Simulation summary

| formula | space group | system | functional | remark | highest-frequency Γ mode without LO–TO splitting [cm-1] | measured |
|---|---|---|---|---|---|---|
| TlCu2InCl6 | R-3 | - | PET-OMat-S (machine-learned potential) | without LO-TO splitting | 267 | - |
| stannite-type CZGeS | - | - | DFT-r2SCAN | without LO-TO splitting | 372 | - |
| TiRb$_{2}$Cl$_{4}$Br$_{2}$ | I4/mmm, tetragonal | - | DFT-r2SCAN | without LO-TO splitting | 333 | - |
| Hf$_{3}$C$_{2}$N | P$\bar{3}$m1, trigonal | - | MACE-MPA-0 (machine-learned potential) | without LO-TO splitting | 576 | - |
| Ga$_{3}$La$_{2}$Ca | P4/mmm, tetragonal | -1.2% axial strain in the [001] direction | DFT-HSE06 | without LO-TO splitting | 182 | - |
| V$_{3}$Li$_{2}$NaO$_{6}$ | Cm, monoclinic | fixed NaLi$_{2}$Nb$_{3}$O$_{6}$ cell | DFT-r2SCAN | without LO-TO splitting | 641 | - |
| AlY$_{3}$N | Pm$\bar{3}$m, cubic | - | PET-OMAD-S (machine-learned potential) | without LO-TO splitting | 419 | - |
| ScIn2N3 | P-3m1 | -1.5% biaxial strain in the (0001) plane | DFT-r2SCAN | without LO-TO splitting | 622 | - |
| Mg3Hg4S5Se2 | R3m | - | PET-OMAD-S (machine-learned potential) | without LO-TO splitting | 355 | - |
| dimanganese nitride | P6$_{3}$/mmc, hexagonal | under 6 GPa pressure | PET-OMat-S (machine-learned potential) | without LO-TO splitting | 578 | - |
| zinc-blende InSb | F-43m | at 1 GPa | DFT-r2SCAN | without LO-TO splitting | 180 | InSb (F-43m) at ambient pressure: highest zone-centre phonon 184.8 cm⁻¹ |
| Pt$_{2}$BaAs | I$\bar{4}$2d, tetragonal | - | DFT-PBEsol | without LO-TO splitting | 324 | - |
| Ga$_{2}$AgZr | P4/mmm, tetragonal | - | PET-OMAD-S (machine-learned potential) | without LO-TO splitting | 218 | - |
| Al$_{3}$Rh$_{2}$Nb | P4/mmm, tetragonal | - | DFT-HSE06 | without LO-TO splitting | 414 | - |
| SnCaSb$_{2}$O$_{8}$ | Cmmm, orthorhombic | - | DFT-PBEsol | doubtful: it relaxed to a cell whose proportions differ from the given one's by over 8%; without LO-TO splitting | 739 | - |
| Zr$_{3}$MgC | Pm$\bar{3}$m, cubic | - | DFT-r2SCAN | without LO-TO splitting | 558 | - |